Calculated properties

## CoCuIn (I4mm), at 4 GPa
hybrid DFT (HSE06) results
volume: 14 A^3/atom

## CdMgSe$_{2}$ (Amm2, no. 38), (100) in-plane biaxial strain of +0.5%
DFT (PBEsol) results
volume: 28 A^3/atom

## Pd$_{6}$MnTi (P4/mmm, no. 123)
PET-OMat-S (machine-learned potential) results
volume: 15 A^3/atom

## WMoSrS$_{6}$ (C2/c, no. 15)
hybrid DFT (HSE06) results
volume: 24 A^3/atom

## Cs2CdSnTeSe3 (Cm)
DFT (PBEsol) results
volume: 34 A^3/atom

## Au$_{2}$AgK$_{2}$FrAs$_{2}$ (C2/m, no. 12)
hybrid DFT (HSE06) results
volume: 30 A^3/atom

## GaAl$_{2}$WHf$_{2}$ (C2/m, no. 12)
HISS+SOC results
volume: 17 A^3/atom

## thortveitite-type Sc$_{2}$Si$_{2}$O$_{7}$, under an applied pressure of 7.5 GPa
DFT (r2SCAN) results
volume: 11 A^3/atom
expt.: Sc2Si2O7 (C2/m) at ambient pressure: volume = 11.47 Å³/atom (diffraction)

## CF-type Al$_{2}$CaO$_{4}$, (001) in-plane biaxial strain of +1.5%
rigid-ion Morse (force field) results
volume: 10 A^3/atom
expt.: unstrained Al2CaO4 (P21/c): volume = 12.73 Å³/atom (diffraction)

## Pt$_{2}$B (Pnnm, no. 58), under an applied pressure of 16 GPa
DFT (r2SCAN) results
volume: 12 A^3/atom

## IrAg$_{2}$Br$_{6}$ (R$\bar{3}$, no. 148)
r²SCAN+D3(BJ) results
volume: 26 A^3/atom

## In$_{2}$STe$_{2}$ (R$\bar{3}$m, no. 166)
r²SCAN+rVV10 results
volume: 28 A^3/atom

## NbTa$_{2}$Ge$_{2}$ (P4/mbm, no. 127)
DFT (r2SCAN) results
volume: 17 A^3/atom

## MgSr$_{5}$Ba$_{3}$ (Imm2, no. 44)
DFT (r2SCAN) results
volume: 54 A^3/atom

## In2TiF6 (P-3m1), +1.6% uniaxial strain along [1-100]
PET-MAD-S 1.6 (machine-learned potential) results
volume: 16 A^3/atom

## Ti5Ir (Cmmm)
DFT (r2SCAN) results
volume: 16 A^3/atom